Simulation summary

## orthorhombic Mo3ReS8 in Pmm2, uniaxial [010] strain of +1.5%, laterally clamped
optB88-vdW results
density of states N(E) averaged over approximately EF ± 0.4 eV: 0.240 states/eV per atom

## Cd3Hg3Se2Te4 in P3m1
Stillinger-Weber (force field) results
lowest zone-center optical phonon frequency (negative if imaginary): 22.36 cm⁻¹

## rhombohedral ordered Nb0.5Ta0.5C in R-3m
LDA (VWN) results
density of states N(E) averaged over approximately EF ± 0.2 eV: 0.337 states/eV per atom
⟨vF⟩: 7.476 10⁵ m/s

## AlTaO4 in Cmc21
GGA-PBEsol results
unit cell dimension a: 3.618 angstrom
b: 15.94 angstrom
length of lattice vector c: 4.933 angstrom
mass density: 6.351 g/cm^3
average nearest-neighbor distance ⟨dNN⟩: 1.838 angstrom
minimum distance from Ta to its nearest neighbors: 1.817 angstrom
measured: AlTaO4 (alumotantite, Pbcn): density = 7.47 g/cm³

## monoclinic ordered Hf0.75Zr0.25Se2 in C2/m, (100) plane strained biaxially by +2%
GGA-PBE results
calculated band gap: 0.51 eV

## chalcopyrite CuInS2
DFT-LDA results
calculated band gap: 0.00 eV
measured: band gap = 1.53 eV (chalcopyrite)

## hexagonal TaWNi6 in P-6m2, (0001) plane strained biaxially by -2.4%
EAM (force field) results
volume per atom: 11.4 Å^3/atom

## Li2VNbO6 in R-3
TPSS results
remark: doubtful
electron effective mass m*: 0.58 m0

## rhombohedral SnZn4O5 in R3m
MACE-MPA-0 (machine-learned potential) results
remark: without LO-TO splitting
highest phonon wavenumber at q = 0 (without LO–TO splitting): 560 cm⁻¹

## HfTi3Si4 in Pm, +3% uniaxial strain along [010]
r2SCAN meta-GGA results
density of states N(E) averaged over approximately EF ± 0.2 eV: 0.269 states/eV per atom

## rhombohedral Mn3CoSi4 in R3
GGA-PBE results
net magnetic moment μ: 0.23 μB/atom

## 3R-GaSe
PET-OMAD-S+D3(BJ) (machine-learned potential) results
lowest zone-center optical phonon frequency (negative if imaginary): 49.30 cm⁻¹

## Na2PtO6 in R-3, at 6 GPa
GGA-PBE results
volume per atom: 10.9 Å^3/atom

## tetragonal CdCu in P4mm
PET-OMAD-S (machine-learned potential) results
ΔEf: 0.03 eV atom⁻¹

## Ruddlesden-Popper Sr2TiO4 in I4/mmm, -1% biaxial strain in the (110) plane
GGA-PBE results
calculated minimum vertical band gap: 2.137 eV

## trigonal Pb3Ge2Sn in P3m1
PET-OMAD-S (machine-learned potential) results
lowest zone-center optical phonon frequency (negative if imaginary): 16.34 cm⁻¹

## trigonal Te, (0001) plane strained biaxially by +3.6%
PBE+D3(BJ) results
unit cell dimension a: 4.470 angstrom
length of lattice vector c: 5.804 angstrom
mass density: 6.328 g/cm^3
average nearest-neighbor distance ⟨dNN⟩: 2.897 angstrom
minimum distance from Te to its nearest neighbors: 2.897 angstrom
maximum first-shell bond length around tellurium: 2.897 angstrom
measured: unstrained Te (hexagonal-rhombohedral, P3121): density = 6.24 g/cm³ (293 K); unstrained Te (trigonal, P3121): a = 4.46 Å

## rhombohedral In2O3 in R-3
MACE-MPA-0 (machine-learned potential) results
volume per atom: 14.1 Å^3/atom
measured: In2O3 (R-3c): volume = 12.61 Å³/atom (diffraction)

## In2GaAlS5O in Cm, -3.6% uniaxial strain along [010]
GGA-PBEsol results
volume per atom: 18.5 Å^3/atom

## monoclinic ordered Sc0.6Ga0.4N in C2/m, (001) biaxial strain, ε∥ = -2.25%, ε⊥ = 0
GGA-PBEsol results
remark: doubtful
electron effective mass m*: 0.40 m0

## tetragonal Na2PtH4 in I4/mmm, (100) plane strained biaxially by +3%
PET-OMAD-S (machine-learned potential) results
volume per atom: 13.4 Å^3/atom
measured: unstrained Na2PtH4 (I4/mmm): volume = 13.49 Å³/atom (diffraction)

## rock-salt CaS, under an applied pressure of 0.5 GPa
GGA-PBE results
remark: without LO-TO splitting
highest phonon wavenumber at q = 0 (without LO–TO splitting): 219 cm⁻¹
measured: CaS (Fm-3m) at ambient pressure: highest zone-centre phonon = 229 cm⁻¹ (single crystal, infrared reflection)

## ordered W0.75Mo0.25S2, 2D sheet, uniaxial strain of -2% in the sheet plane, transverse to the shortest primitive vector
GGA-PBEsol results
ionization energy: 5.76 eV

## rhombohedral ordered Cd0.5Zn0.5O in R-3m
DFT-LDA results
ΔEf: -1.52 eV atom⁻¹